Crystal; Space group; System; Theory; Remark; Result; observed
Cu4Au3Rh; I4/mmm; -; HISS; -; B0 152 GPa; -
MnGeSe4; C2/m; AFM, alternating (001) planes; HSE06; -; net magnetization 0.00 Bohr magnetons per atom; -
C2Br3N; Cmc21; under 3 GPa; HSE06+D3; -; "calculated direct band gap 3.893 eV; orientationally averaged effective hole mass (harmonic average) 1.210 m0"; -
AuNaTeSe2; C2/c; -; PBEsol; -; elastic Debye temperature θD 109.9 K; -
PbSnLi8O8; Amm2; -; LDA; doubtful: it includes the strain energy of another functional's geometry; E_f -1.96 eV/atom; -
C4H6Se; C2/c; -; r2SCAN+D3(BJ); -; E_f 0.06 eV/atom; -
CdI2-type TiTe2; -; (11-20) in-plane biaxial strain of -2%; r2SCAN+D3(BJ); -; "N(E) within ~0.2 eV of EF 0.416 states/eV per atom; average Fermi velocity 4.248 10⁵ m/s; strain energy per atom 5.016 meV/atom; average in-plane stress (tensile positive) -1.589 GPa"; -
Mn2GeAl; P4/mmm; -; HSE06; -; calculated band-gap energy 0.00 eV; -
W4SO7; R3; -; SG4; -; N(E) within ~0.4 eV of EF 0.484 states/eV per atom; -
C2H12N12O4; C2/c; -; PET-MAD-S 1.6+D3(BJ) (machine-learned potential); -; V/N 9.0 Å³ per atom; volume = 9.21 Å³/atom (173 K, diffraction)
hexachlorobenzene (C6Cl6); -; -; LDA; doubtful; orientationally averaged effective hole mass (harmonic average) 3.471 m0; -
Pb2Pd3Gd2; Pbam; -; PBE+U; -; net magnetization 0.00 Bohr magnetons per atom; -
Mg7P3; P63mc; -; r2SCAN; -; E_f -0.41 eV/atom; -
Nb2N; I41/amd; -; SevenNet-l3i5 (machine-learned potential); doubtful: it relaxed to a cell whose proportions differ from the given one's by over 8%; V/N 13.9 Å³ per atom; -
Pd12Mn3Nb; P4/mmm; -; SevenNet-0 (machine-learned potential); -; E_f -0.29 eV/atom; -
1T-HfTe2; P-3m1; -; r2SCAN+D3(BJ); doubtful: two programs disagree under rev-vdW-DF2; D_calc 7.818 g/cm3; -
Sn4ZnPt3La2; P-4m2; (001) in-plane biaxial strain of +1.5%; r2SCAN; -; "length of lattice vector a 4.645 Å; c-axis lattice parameter 10.68 Å; D_calc 10.11 g/cm3; ⟨dNN⟩ 2.820 Å; min. Sn–1NN distance 2.617 Å; longest center-to-vertex distance in the Sn coordination polyhedron 2.712 Å"; -
ScCdPS; R3m; -; r2SCAN; -; elastic Debye temperature θD 227.6 K; -
Co2Zr2Y; I4/mmm; -; MACE-MPA-0 (machine-learned potential); -; V/N 19.7 Å³ per atom; -
CuUSb2; P4/nmm; -; LDA; -; net magnetization 0.56 Bohr magnetons per atom; -
Cu4Au2Pt; Cmmm; -; r2SCAN; -; E_f -0.06 eV/atom; -
BeZn2SSe2; Imm2; -; PBEsol+D3(BJ); -; calculated band-gap energy 2.02 eV; -
Pd8Hf; I4/mmm; ε_[001] = +2%, uniaxial; PET-OMat-S (machine-learned potential); -; "strain energy per atom 1.546 meV/atom; σ_uniaxial (tensile > 0) 1.636 GPa"; -
TiMoHfO9; P4mm; on the lattice of TiMoIrO9; HSE06; doubtful: it relaxed to a cell whose proportions differ from the given one's by over 8%; "N(E) within ~0.4 eV of EF 0.067 states/eV per atom; degree of spin polarisation around EF -94.39 %; maximum atom-resolved spin moment 1.700 μB"; -